## In2GaNAs2 (space group #156)
PBE+D3(BJ) results
density of states within about 0.2 eV of the Fermi level: 0.165 states/eV per atom

## zirconium(IV) oxide (space group #137), -1% isotropic strain within the (001) plane
DFT-PBEsol results
lowest optical phonon at the zone centre (negative if imaginary): 136.8 cm⁻¹
mean electronic relative permittivity: 5.584
long-wavelength refractive index (mean over directions): 2.363
birefringence (extraordinary less ordinary index): -0.102
experimental value: ZrO2 (tetragonal, P42/nmc): refractive index 2.05 (film, visible region, approximate); unstrained ZrO2 (baddeleyite, P21/c): size of the birefringence 0.07 (single crystal, at 589 nm); unstrained ZrO2 (tetragonal, P42/nmc): electronic permittivity 4.9 (orientation average)

## TiNbVN3 (space group #15)
DFT-PBE results
energy of formation: -1.21 eV/atom

## TiHfCN (space group #6), +0.8% strain applied along the [001] axis
DFT (r2SCAN) results
density of states within about 0.4 eV of the Fermi level: 0.290 states/eV per atom
energy relative to the unstrained cell: 0.929 meV/atom
uniaxial stress, positive in tension: 3.669 GPa

## In5Cl9 (space group #167), +2.4% isotropic strain within the (0001) plane
PET-OMAD-S (machine-learned potential) results
volume: 28.1 Å³/atom
experimental value: unstrained In5Cl9 (R-3c): volume 28.01 Å³/atom (diffraction)

## Al2AsSb (space group R3m), +6.75% shear strain between [1-100] and [0001]
PET-OMAD-S (machine-learned potential) results
remark: without LO-TO splitting
top optical phonon: 349 cm-1

## ordered Hf0.2Ti0.8N (space group #71), under 2 GPa
DFT-PBE results
density of states within about 0.2 eV of the Fermi level: 0.413 states/eV per atom

## ScGe2SbTe5 (space group #156)
hybrid DFT (HSE06) results
calculated smallest direct gap: 0.664 eV

## Ba2RuCoO6 (space group P3m1)
DFT (r2SCAN) results
net moment: 0.56 μB/atom

## ScAgSn2O6 (space group #121)
PET-OMat-S (machine-learned potential) results
remark: without LO-TO splitting
top optical phonon: 732 cm-1

## Ni2TlS2 (space group #139)
vdW-DF-cx results
calculated band gap: 0.00 eV
experimental value: band gap 0 eV (a metal, no gap)

## Ta2VO6 (space group P42/mnm), spins alternating (001) planes
DFT-PBEsol results
largest spin moment on one atom: 2.100 μB
energy relative to the ferromagnetic start: -31.85 meV per V atom

## Cu2MnBr6, ultrathin sheet, in-plane strain: +1.5%, biaxial
DFT-PBE results
ionization energy: 6.09 eV

## CuAlTe2 (space group P3m1)
DFT-PBEsol results
lowest optical phonon at the zone centre (negative if imaginary): 33.00 cm⁻¹

## Cr4GaAlC2 (space group #187), +0.5% isotropic strain within the (0001) plane
rSCAN results
density of states within about 0.2 eV of the Fermi level: 0.766 states/eV per atom

## aurous chloride, ultrathin sheet, in-plane strain: +1%, biaxial
PBE+D3 results
electron affinity: 3.49 eV